Formula, Symmetry, System, Method, Remark, Computed band gap [eV], measured
Mg2ZnSTe2, P3m1, -, HSEsol, -, 1.4, -
KI, Fm-3m, -, GW (G₀W₀@LDA), -, 6.0, optical gap = 5.8 eV (lowest absorption peak)
GaAlAsSb, P3m1, -, GW (G₀W₀@PBE), -, 0.7, -
MgSnO2, P4/nmm, -, DFT (PBEsol), -, 1.8, -
Hf5TiN6, P-3m1, -, DFT (PBE), -, 0.0, -
KTaO3, Pm-3m, -, HSE06 hybrid DFT, -, 3.6, band gap = 3.4 eV
InGaO2, -, 2D sheet, LDA (VWN), -, 0.8, -
Al8P3As5, Pm, -2.4% uniaxial deformation along [001], HSE06@PBE, -, 1.9, -
W2MoS9, Cmmm, at 0.5 GPa, GFN1-xTB (tight binding), -, 0.0, -
SnSi4C5, P3m1, -, PBE+D3, -, 0.8, -
Cs2AgBiBr6, P4/mmm, -, HSE03, -, 0.0, "Cs2AgBiBr6 (cubic double perovskite (elpasolite), Fm-3m): band gap = 2.1 eV (powder, diffuse reflectance UV-vis)"
YAgZnP2, P3m1, on the lattice of LaAgZnP2, SCAN, -, 0.8, -
zinc-blende GaN, -, -, GW (G₀W₀@PBE), -, 2.8, band gap = 3.27 eV (sphalerite)
Ta2Nb2C2TeS, Pmm2, +1% uniaxial deformation along [010], SCAN, -, 0.0, -
Ca4CI4, I4/mmm, external pressure of 3 GPa, DFT (PBE), doubtful: the gap is so narrow that the bands may be crossed or inverted, 0.0, -
CaSc2TiO6, Imm2, -, PBE+U, -, 3.1, -
wurtzite AlP, P6_3mc, -, PBE0@PBE, -, 3.3, AlP (F-43m): band gap = 2.45 eV (300 K)
SnGeSTe, R3m, -, HSE06@PBE, -, 0.5, -
B1 AgCl, -, "under biaxial strain of +3% in the (110) plane, other dimensions fixed", PBE0@PBE, -, 3.0, unstrained AgCl (Fm-3m): band gap = 3.2 eV (indirect)
ZnTa2O6, P4_2/mnm, -, HSE06@PBE, -, 4.8, ZnTa2O6 (Pbcn): band gap = 4.36 eV
PtCu3Sn4, P2/m, -, DFT-LDA, -, 0.0, -
Ni3SSe2, Cmcm, -, HSE06 hybrid DFT, -, 0.0, -
PbSnSSe, Amm2, "[100] axis strained by +1.6%, remaining dimensions unchanged", rev-vdW-DF2, -, 0.7, -
Ga3AlSb4, Cm, -, PBEsol+D3(BJ), -, 0.4, -